DFT results

MoNiSi [F-43m], (110) slab, 7.8 Å film / PBEsol / surface energy σ 1.95 J m-2
TiMo [Cmmm], (010) slab, 18.4 Å film / PBE / calculated VBM–CBM gap 0.00 eV
rocksalt PbTe [Fm-3m], (001) slab, 12.9 Å film / LDA / ionization potential 4.77 eV [lab value: PbTe (Fm-3m): ionisation energy 5 eV (photoemission threshold)]
Ag3Sb [Pmm2] / r²SCAN / N(E) within ~0.4 eV of EF 0.287 states/eV per atom
Al2B4P5N [Cm] / PBEsol+D3 / calculated VBM–CBM gap 0.90 eV
Hf4TiSnSiGeO16 [Pmmm] / PBE / calculated VBM–CBM gap 1.73 eV
PtCuAl4 [I422], neutral Al vacancy (V(Al)), 24-atom cell / r²SCAN / N(E) within ~0.4 eV of EF 0.353 states/eV per atom
Zr3Ti2C5 [C2/m], (010) slab, 9.2 Å film / PBE / average nearest-neighbor distance ⟨dNN⟩ 2.214 Å / film thickness t from the outermost nuclear positions 6.876 Å / closest atom–atom distance 2.108 Å
Ti2STe2Se, freestanding sheet / HSEsol / calculated VBM–CBM gap 0.00 eV
ZrS2 [Pca21] / PBE / harmonic average of the effective mass of holes over crystal directions 0.377 m_e
InAlP2 [P-4m2], (100) slab, 10.0 Å film / PBEsol / CBM depth below vacuum 4.52 eV
Ag2S [Cmcm], substitutional N on the S site (N(S)), 1 in 8 / PBE (remark: doubtful) / total spin moment per cell 0.424 Bohr magnetons / maximum atom-resolved spin moment 0.102 Bohr magnetons
PbSiGe2 [R3m] / PBEsol / N(E) within ~0.4 eV of EF 0.171 states/eV per atom
Ge2SeS [Pmc21] / HSE06@PBE / calculated direct band gap 1.724 eV [lab value: Ge2SeS (alloy, Pnma): smallest direct gap 1.38 eV (polarised absorption and photoreflectance)]
MnNiTe2 [R-3m], (11-20) slab, 5.7 Å film / PBEsol / net spin moment 0.89 μ_B/atom
NaCdP [P63mc] / PBEsol+D3 / calculated energy gap between occupied and unoccupied states 0.121 eV